Computed values

r2SCAN predicts that Ag2MgO2 (P-3m1, #164) has a mean atomic volume of 13.6 Å^3/atom. r2SCAN gives ScHf3C3N (Pm-3m, #221) a mass density of 10.69 g cm⁻³, a formation energy with respect to competing phases of 120 meV/atom, a cohesion energy of 7.58 eV atom⁻¹ and a density of states at the Fermi level of 0.13 per eV per atom. r2SCAN predicts that LiNi2Si4 (R-3m, #166) has a mean atomic volume of 14.4 Å^3/atom. PBEsol predicts that the (110) surface of W4Ir4In3Ga (P-43m) has a surface formation energy of 2.04 J/m2. r2SCAN gives the (010) face of RhTa7Nb7ReO40 (Cm, #8) an ionization potential of 7.47 eV. r2SCAN predicts that the (100) face of LuNi4Sn (F-43m, #216) (remark: on (100), with the saddle 0.35 eV below the gas) has a r²SCAN barrier height E_b for dissociative chemisorption of gaseous NH3 of 0.00 eV. HSE06 predicts that HfTi2Sn3B2O9N2 (P3, #143) has a computed bandgap of 2.45 eV. HSE06 gives YCuTe2 (P-3m1) a computed smallest direct gap of 1.91 eV. r2SCAN+U predicts that Co6O7(OH)5 (P1) has a shear modulus μ of 129 GPa and an elastic modulus of 316 GPa. r2SCAN gives a neutral vacancy on the O sublattice in perovskite lanthanum vanadite (Pnma, #62) a net magnetic moment of the vacancy supercell relative to the pristine supercell of 0.00 Bohr magnetons. r2SCAN+rVV10 gives the (110) face of TlBaBiTeO6 (F-43m, #216) a surface formation energy of 0.78 J/m2. HSE06 predicts that Tl15Sr16AuBr32Cl16 (P1) has a computed bandgap of 4.37 eV. linear response in LDA gives Y3Zr2Sn2Sb (Cmcm, #63) a highest Stoner factor of 0.54. In experiments on Ta (P-421m), the volume is 18.41 Å³/atom (diffraction). r2SCAN gives tantalum (P2/m, #10) a mean atomic volume of 18.1 Å^3/atom. HSE06, as a correction to r2SCAN+U+rVV10 predicts that the (021) face of MgMo3F20 (P-1, #2) (remark: about 0.8 eV more on a face of like energy) has an IP (HSE06) of 10.86 eV and a depth of the HSE06 conduction band edge below the vacuum level at the most stable surface of 7.01 eV. r2SCAN gives Na2La2Mn2AlO10 (I4/mmm) a bulk elastic modulus of 139 GPa. r2SCAN predicts that Cs2Na3WAs3Se (P21/c, #14) has a mean atomic volume of 32.7 Å^3/atom. DD-r2SCANH with spin-orbit coupling predicts that LuCuTeSe (P3m1, #156) has an excess of the smallest direct bandgap over the fundamental bandgap at the DD-r2SCANH level of 0.93 eV. r2SCAN+rVV10 gives 2H-barium nickelate (P63/mmc, #194) a shear modulus μ of 33 GPa and an elastic modulus of 90 GPa. r2SCAN+rVV10 gives Er6PtCl10 (P-1) a mass density of 5.72 g cm⁻³ and a formation energy with respect to competing phases of 27 meV/atom. r2SCAN+rVV10 gives BaSb2(PO4)4 (R-3, #148) a mass density of 4.35 g cm⁻³, a formation energy with respect to competing phases of 56 meV/atom and a cohesion energy of 5.18 eV atom⁻¹. r2SCAN, against HSE06's band edges gives H in an interstitial position in BaYCuSe3 (Pnma, #62) a position of the defect's donor level below E_CBM of 0.67 eV, a deepest defect energy level (above the VBM or below the CBM, whichever is closer) of 0.67 eV and an acceptor level position above E_v of 0.96 eV. r2SCAN predicts that the (010) face of La3SnC (Pnma, #62) has a surface formation energy of 0.75 J/m2. r2SCAN predicts that CrMn5RhIr5Pd (I4mm, #107) has a total magnetic moment per atom of 0.00 μB per atom. r2SCAN predicts that BaAgZrSbO6 (P4/nmm, #129) has a total magnetic moment per atom of 0.00 μB per atom. r2SCAN predicts that the (101) surface of BaIrTe3 (Pnma) has a surface formation energy of 0.49 J/m2. HSE06 gives Sr3MoO6 (R-3, #148) a computed smallest direct gap of 3.92 eV and a computed electronic band gap E_g with SOC included of 3.91 eV. r2SCAN+rVV10 gives ZnInGaSnAs2P2 (P1) a mass density of 5.08 g cm⁻³, a formation energy with respect to competing phases of 17 meV/atom and a cohesion energy of 3.33 eV atom⁻¹. r2SCAN gives TmV17B36 (P6/mmm, #191) a formation energy of -0.75 eV atom⁻¹. LAK gives Ba7Ca16ZnP16 (P3m1) a mass density of 2.88 g cm⁻³ and a formation energy with respect to competing phases of 62 meV/atom. r2SCAN predicts that Li2HgSiO4 (Pc, #7) has a shear modulus μ of 34 GPa and an elastic modulus of 89 GPa. r2SCAN gives the (011) face of niobium dioxide (P21/c, #14) a surface formation energy of 1.12 J/m2.